1. triclinic Cl9Ge3KRb2 (P-1): r²SCAN+rVV10 calculated density 2.86 g cm⁻³, energy relative to competing phases 0 meV/atom, cohesive energy 3.33 eV per atom
2. tetragonal PbS2SeSn2 (I4/mmm): r²SCAN+rVV10 net spin moment 0.00 μB/atom
3. hexagonal CuSe7SnTb3 (P63): r²SCAN electronic dielectric constant 8.46, wavenumber of the softest optical phonon 29 cm-1, highest phonon frequency at Γ with the non-analytical term correction 265 cm-1, maximum principal refractive index n_max 2.91, ⟨Z*⟩(Sn) 3.16 e
4. orthorhombic AuCs3Pb4 (Pmmn): r²SCAN calculated density 6.46 g cm⁻³, energy relative to competing phases -34 meV/atom, cohesive energy 2.49 eV per atom
5. orthorhombic Ba2InSbSe5 (Cmc21): r²SCAN+rVV10 ΔHf -1.40 eV per atom
6. tetragonal SnS2 (tin(IV) sulfide) (I-42d), temperature: 600, doping: 20: r²SCAN ratio of best-axis to polycrystalline power factor (n-type) 1.07
7. Li2MgH4 (Pbam): r²SCAN calculated density 1.06 g cm⁻³, energy relative to competing phases 20 meV/atom
8. triclinic F8Hg3O2Ta2 (P1), gap: HSE06, wavelength: 589, thickness: 500: an independent-particle absorption spectrum with spin-orbit coupling (r²SCAN, with HSE06's shift) computed SOC-included offset of the absorption edge above Eg 0.04 eV, refractive index at 589 nm including spin-orbit coupling 2.62, birefringence at 589 nm with SOC 1.860
9. tetragonal Cl3Rb (I4/mcm): r²SCAN+rVV10 average volume per atom 30.0 Å^3/atom
10. tetragonal BaIr2P2 (I4/mmm): r²SCAN minimum plasma frequency over all directions 4.15 eV, maximum plasma frequency over all directions 4.43 eV, root mean square Fermi velocity 5.45 10⁵ m/s, resistivity × mean free path (ρλ) 15.1 10⁻¹⁶ Ω m², minimum ρλ over the transport axes 14.4 10⁻¹⁶ Ω m², ρ × λ (worst-case axis) 16.6 10⁻¹⁶ Ω m²
11. rhombohedral NaOCN (sodium cyanate) (R3m): PBE0 average volume per atom 14.5 Å^3/atom; vs experimental value: volume 13.93 Å³/atom (diffraction)
12. P2S3 (C2): HSE computed VBM–CBM gap 2.67 eV
13. hexagonal B4MoSc (P6/mmm): r²SCAN calculated density 5.54 g cm⁻³, energy relative to competing phases 74 meV/atom, cohesive energy 6.44 eV per atom, density of states at the Fermi energy 0.31 per eV per atom
14. cubic Os2Pa (Fd-3m): r²SCAN calculated density 18.86 g cm⁻³, energy relative to competing phases 49 meV/atom, cohesive energy 7.82 eV per atom, density of states at the Fermi energy 1.90 per eV per atom
15. rhombohedral O7P2RbSc (R3m): r²SCAN position of the strongest Raman peak above 50 cm⁻¹ 1104 cm-1, scattering efficiency S of the strongest band at Raman shifts above 50 cm⁻¹ 62.9 10⁻⁹ per cm and steradian, Raman efficiency summed over all non-longitudinal modes above 50 cm⁻¹ 178.7 10⁻⁹ per cm and steradian, integrated intensity of the strongest Raman peak relative to the total above 50 cm⁻¹ (LO modes excluded) 35 %
16. rhombohedral FH4Li5 (R3m): DD-r²SCANH computed VBM–CBM gap 7.12 eV